Calculated properties

TiMn2Pt3 (Cmmm), (010) surface, 5.9 Å film; DFT (LDA) (remark: not the ground state); spin polarization near E_F -49.41 %; maximum atom-resolved spin moment 4.281 μ_B
BaSiO3 (P212121), Cr substituting for Si, 1 in 8; DFT-PBEsol; calculated ε(lowest unoccupied) − ε(highest occupied) 1.193 eV
WOF₃ (#63), freestanding sheet, layer number N = 1; rVV10; electronic density of states near the Fermi level (within about 0.2 eV) 0.884 states/eV per atom
Ba5Sr4Mg (P4/mmm); hybrid DFT (HSE06); calculated E_g 0.0 eV
Ca2TiRh4As3 (P-4m2); r2SCAN+rVV10; electronic density of states near the Fermi level (within about 0.4 eV) 0.560 states/eV per atom
FeAsO₄ (#31); WC (remark: not the ground state); calculated maximum bandgap in the neighbourhood of the Fermi energy 0.201 eV; calculated ε(lowest unoccupied) − ε(highest occupied) 0.201 eV
UNi₄Zn (#216), Cu(Ni) defect, 1/16 substitution; DFT (r2SCAN); electronic density of states near the Fermi level (within about 0.4 eV) 1.261 states/eV per atom
(100) marcasite-type RuN₂ surface, 8.1 Å thick layer; hybrid DFT (HSE06); calculated E_g 0.0 eV
(112̄0) NiAs-type NbS surface (#194), 8.1 Å thick layer; DFT (r2SCAN); work function Φ 3.9 eV
ordered Zr₁.₅Ti₁.₅TaSi₄ (#6), V(Ti)⁰ defect (site 3 of 3), cell size N_atoms = 32; hybrid DFT (HSE06); electronic density of states near the Fermi level (within about 0.4 eV) 0.333 states/eV per atom
La5Rh2Au (Fmmm), Ag substituting for Rh, 1 in 8; DFT-PBEsol; lattice constant a 11.00 Å; unit-cell parameter b 11.40 Å; lattice parameter c 13.55 Å; doped-site bond distance d_avg, averaged over the 9 nearest neighbours 3.140 Å; atomic volume change ΔΩ/Ω_0 0.599 %
Pb3S2I2 (C2/m), (001) surface, 16.2 Å film; HLE17; calculated E_g 2.4 eV
Mg₆LaSc (#123), Zr(Sc) defect, 1/4 substitution; DFT (r2SCAN); substitution energy 0.5 eV
ordered Cs₀.₅Rb₀.₅LiMoO₄ (#143); DFT-PBEsol; bulk modulus K 24 GPa
EuHBr (P4/nmm), (100) surface, 8.1 Å film; DFT-PBEsol; E_surf 0.6 J/m²
half-Heusler TmNiSb; MS0; electronic density of states near the Fermi level (within about 0.4 eV) 1.617 states/eV per atom; spin polarization near E_F -87.44 %; maximum atom-resolved spin moment 1.718 μ_B
(010) CsPdBr₃ surface (#12), 16.1 Å thick layer; HSE12+SOC; ionization potential (IP) 7.4 eV
(010) Y₂PdAuAl₄ surface (#38), 10.9 Å thick layer; SCAN+rVV10 (remark: doubtful: it includes the strain energy of another functional's geometry); E_surf 1.7 J/m²
RbNaO (#129); hybrid DFT (HSE06); lattice constant a 4.066 Å; lattice parameter c 6.549 Å; crystal density 3.818 g/cc; mean nearest-neighbour distance 2.580 Å; shortest interatomic contact 2.399 Å [measured: a = 4.093, c = 6.531 Å (diffraction)]
L12 TiIr₃ (#221), La(Ti) defect, 1/8 substitution; DFT (r2SCAN); electronic density of states near the Fermi level (within about 0.4 eV) 0.742 states/eV per atom
Sm2O2S (P-3m1); PBEsol+U+SOC; maximum atom-resolved spin moment 4.872 μ_B; max. abs. orbital moment on a single atom 2.721 μ_B
In₃NAsSb (#44), Al(In) defect (site 1 of 3), 1/15 substitution; hybrid DFT (HSE06); electronic density of states near the Fermi level (within about 0.4 eV) 0.119 states/eV per atom
Ge3Si (R3m), neutral Si-on-Ge antisite (site 3 of 6), 72-atom cell; hybrid DFT (HSE06); calculated maximum bandgap in the neighbourhood of the Fermi energy 1.144 eV; calculated ε(lowest unoccupied) − ε(highest occupied) 1.144 eV
PoSbBr (#156), Sc(Po) defect, 1/9 substitution; HSE06+D3(BJ); calculated maximum bandgap in the neighbourhood of the Fermi energy 0.638 eV; calculated ε(lowest unoccupied) − ε(highest occupied) 0.000 eV; total magnetic moment per cell 1 μ_B; maximum atom-resolved spin moment 0.152 μ_B
Cu2HgSiSe2Te2 (Fmm2), Sb substituting for Hg, 1 in 4; hybrid DFT (HSE06) (remark: doubtful: it includes the strain energy of another functional's geometry); substitution energy 1.4 eV
NiCu, (001) film, about 12 Å thick, with Ag for the outermost Cu; DFT (r2SCAN); net magnetic moment μ 0.2 Bohr magnetons per atom
(110) TiAuZn₂ surface (#216), 4.4 Å thick layer; hybrid DFT (HSE06); work function Φ 4.3 eV
LaRuCo₂ (#160); DFT-PBEsol; elastic stiffness c12 80.90 GPa; elastic stiffness c13 49.48 GPa; elastic stiffness c33 169.9 GPa; elastic stiffness c44 18.01 GPa; maximum atom-resolved spin moment 1.129 μ_B; Poisson's ratio (Hill) 0.323
Cs₂Rb₂OBr₂ (#139), F(O) defect, 1/5 substitution; r2SCAN+D3(BJ) (remark: doubtful: it includes the strain energy of another functional's geometry); substitution energy -1.8 eV
Y5Si3 (P63/mcm), Nb substituting for Si, 1 in 12; r2SCAN-L (remark: doubtful: it includes the strain energy of another functional's geometry); substitution energy 3.5 eV
(101̄0) Sc₃IrRh₂Sn₃ surface (#189), 19.2 Å thick layer; DFT (LDA); work function Φ 3.9 eV
Sc₂AlN (#194), Zn(Al) defect, 1/8 substitution; TASK; electronic density of states near the Fermi level (within about 0.4 eV) 0.461 states/eV per atom